Computed values

As measured, AsCuS (Pnma) has a = 11.347, b = 3.753, c = 5.453 Å (298 K, diffraction, on the paper's own axes). As measured, AsCuS (lautite, Pna21) has a density of 4.9 g/cm³. With GGA-PBE, we obtain for lautite (AsCuS) [Pnma] a lattice constant a of 11.43 Å, a lattice constant b of 3.826 Å, a lattice constant c of 5.463 Å, a density of 4.742 g/cm³, a mean distance to the nearest neighbour of 2.298 Å and a shortest distance between two atoms of 2.297 Å.

With GGA-PBEsol, we obtain for substitutional Na on the K site (8-fold site) in K₃O₈Ta [I4̄2m] (substituted fraction x = 1/6) a lattice constant a of 6.710 Å, a lattice constant c of 7.675 Å, a mean distance from the doped site to its 8 nearest neighbours of 2.691 Å and a change in volume per atom of -3.146 %.

When Bi2Rb (Fd-3m) is measured, a = 9.609 Å (C15). Calculations on Laves phase Bi₂Rb with r²SCAN yield a lattice constant a of 9.625 Å.

With GGA-PBEsol, we obtain for N substituting for O in wurtzite ZnO [P63mc] (25% N) a lattice constant a of 3.191 Å, a lattice constant c of 5.301 Å, a mean distance from the doped site to its 4 nearest neighbours of 1.952 Å and a change in volume per atom of -0.871 %.

With PBE+D3(BJ), we obtain for ordered In₀.₅Ga₀.₅Te [P6̄m2] a lattice constant a of 4.193 Å and a lattice constant c of 16.84 Å.

With r²SCAN, we obtain for substitutional Pb on the In site (site 1 of 3) in AlGa₂In₃N₆ [Cm] (substituted fraction x = 1/9) a lattice constant a of 12.37 Å, a lattice constant b of 3.348 Å, a lattice constant c of 8.044 Å, a mean distance from the doped site to its 4 nearest neighbours of 2.199 Å and a change in volume per atom of 1.355 %.

Calculations on ordered Zr₁.₅Ti₀.₅N [Amm2] with GGA-PBE yield a lattice constant a of 3.241 Å, a lattice constant b of 7.678 Å and a lattice constant c of 7.350 Å.

Calculations on Ga3AlAs4 [P3m1] with r²SCAN yield a lattice constant a of 3.997 Å and a lattice constant c of 13.17 Å.